Calculated properties

Q: What does DFT (PBE) give for ordered Hf0.25Zr0.75O2 in I-42m (uniaxial [001] strain of +0.5%)?
A: The mean transverse strain is -0.048 %.

Task: estimate the DFT (PBEsol) result for BaCeNaO6Sb in F-43m (uniaxial [111] strain of -1.5%).
Answer: calculated band gap 2.07 eV

Task: estimate the DFT (PBE) result for ordered In0.5Ga0.5P0.75Sb0.25 in Amm2 (uniaxial [100] strain of -1.6%).
Answer: volume 25.7 Å³/atom

Q: What does DFT-LDA give for ordered Sc0.25In0.5Ga0.25N in Cm (biaxially strained by -1.5% in the (001) plane) (remark: doubtful)?
A: The hole mass (harmonic mean over directions) is 1.088 m_e.

Task: estimate the r2SCAN meta-GGA result for ordered PbS0.5Se0.5 in P-1.
Answer: density 7.786 g/cm³, mean distance to the nearest neighbour 3.016 Å, lattice constant a 4.294 Å, lattice constant b 4.296 Å, lattice constant c 7.434 Å and mean distance from the Pb site to its 4 nearest neighbours 3.018 Å

Task: estimate the DFT (PBEsol) result for Ge2O6ScTa in Pmm2.
Answer: density 5.922 g/cm³, mean distance to the nearest neighbour 1.943 Å, lattice constant a 3.853 Å, lattice constant b 7.883 Å, lattice constant c 4.313 Å and mean distance from the Ge site to its 6 nearest neighbours 2.405 Å

Task: estimate the MACE-MPA-0 (machine-learned potential) result for the hafnium cobalt silicide HfCo3Si4 in Pm.
Answer: volume 12.4 Å³/atom

Q: What does SevenNet-l3i5 (machine-learned potential) give for the cadmium zinc selenide Cd2ZnSe3 in I-4m2?
A: The volume is 27.7 Å³/atom.

Q: What does GW (G0W0 from LDA) give for t-hafnium oxide (uniaxial [100] strain of +1.5%)?
A: The calculated band gap is 6.36 eV.
Measurements on unstrained HfO2 (phase not stated) find a band gap of 5.9 eV.

Q: What does WC give for AsGa3N2 in P3m1 (biaxially strained by +0.5% in the (0001) plane)?
A: The density of states within about 0.2 eV of the Fermi level is 0.112 states/eV per atom.

Q: What does revTPSS give for the copper manganese antimonide CuMnSb in I-4m2 (uniaxial [100] strain of -3%)?
A: The density of states within about 0.4 eV of the Fermi level is 0.353 states/eV per atom and the largest spin moment on one atom is 3.880 μB.
When unstrained CuMnSb (cubic half-Heusler, F-43m) is measured, the ordered moment is 3.9 μB (for Mn).

Task: estimate the revTPSS result for ordered In1.5Ga0.5S3 in R3 (+3% equibiaxial strain in (0001), other strain components zero).
Answer: energy relative to the unstrained cell 21.40 meV/atom and mean in-plane stress, positive in tension 5.264 GPa

Q: What does HSE06@PBE give for the rubidium lead cadmium chloride Rb2PbCdCl6 in P4/mmm (under 1.5 GPa pressure)?
A: The calculated smallest direct gap is 2.790 eV.

Task: estimate the MACE-MPA-0+D3(BJ) (machine-learned potential) result for BeCd2HgS4 in Pmm2.
Answer: formation energy -0.63 eV/atom

Q: What does DFT (PBEsol) give for lead zirconate (PbZrO3) in P4mm (in the PbTiO3 lattice)?
A: The static dielectric constant is 106.5.
In experiments on unstrained PbZrO3 (Pbam), the static permittivity is 80 (ceramic, 298 K).

Task: estimate the DFT-LDA result for 1T-tantalum disulfide.
Answer: volume 17.8 Å³/atom
In experiments on TaS2 (Fmm2), the volume is 35.06 Å³/atom (diffraction).

Q: What does SCAN give for fluorite-type lead fluoride (biaxially strained by +2.4% in the (001) plane)?
A: The mean electron effective mass is 0.76 m_e.

Task: estimate the GFN1-xTB (tight binding) result for the indium aluminum gallium phosphide In3AlGa2P6 in P31m (remark: without LO-TO splitting).
Answer: highest zone-center phonon frequency 383 cm-1

Q: What does DFT (PBEsol) give for the potassium copper antimonide K5CuSb2 in R-3m (biaxially strained by -2.4% in the (0001) plane)?
A: The volume is 33.4 Å³/atom.

Q: What does LDA (VWN) give for ZrTi2N3 in I4/mmm (+1% biaxial strain in the (001) plane)?
A: The density of states within about 0.2 eV of the Fermi level is 0.389 states/eV per atom.

Q: What does DFT (PBE) give for GeNiPtSi in Pm (biaxially strained by -2% in the (010) plane)?
A: The volume is 14.3 Å³/atom.

Task: estimate the PW91 result for EuNSbSn in P3m1.
Answer: mean Fermi velocity 4.212 10⁵ m/s and largest spin moment on one atom 7.248 μB

Q: What does DFT (PBE) give for the Pd-Li compound Pd3Li in Pm-3m (in the Pd3Sn lattice) (remark: without LO-TO splitting)?
A: The highest zone-center phonon frequency is 275 cm-1.

Task: estimate the SevenNet-0 (machine-learned potential) result for ordered SrHf0.5Ti0.5O3 in P4/mmm (uniaxial [100] strain of +1%).
Answer: volume 13.3 Å³/atom

Q: What does DFT (PBEsol) give for CaCo2O12Si4 in C2 (remark: doubtful: differences from other cells or methods may come from unequal k-meshes, smearings or other settings)?
A: The largest spin moment on one atom is 2.842 μB.

Task: estimate the r²SCAN+rVV10 result for PdSe2 in Pa-3.
Answer: volume 20.0 Å³/atom
Measurements on PdSe2 (Pbca) find a volume of 21.20 Å³/atom (diffraction).

Q: What does rev-vdW-DF2 give for AlB3N4 in P-6m2 (under 4 GPa pressure)?
A: The density of states within about 0.4 eV of the Fermi level is 0.162 states/eV per atom.

Q: What does optB88-vdW give for Nb2Mo2SSe7 in P3m1?
A: The density of states within about 0.4 eV of the Fermi level is 0.385 states/eV per atom.

Task: estimate the DFT-LDA result for YAg4In in F-43m (-1.5% biaxial strain in the (001) plane).
Answer: volume 18.5 Å³/atom

Q: What does MACE-MPA-0 (machine-learned potential) give for NbO4Si in Cmmm?
A: The formation energy is -2.60 eV/atom.

Q: What does DFT (PBEsol) give for Cu4AlGa3O8 in P-3m1?
A: The density is 6.004 g/cm³, the mean distance to the nearest neighbour is 1.879 Å, the lattice constant a is 2.943 Å, the lattice constant c is 22.80 Å and the mean distance from the Al site to its 6 nearest neighbours is 1.941 Å.

Q: What does GFN1-xTB (tight binding) give for Ge3Si2 in R3m (-0.8% biaxial strain in the (0001) plane)?
A: The energy relative to the unstrained cell is 1.493 meV/atom and the mean in-plane stress, positive in tension is -1.293 GPa.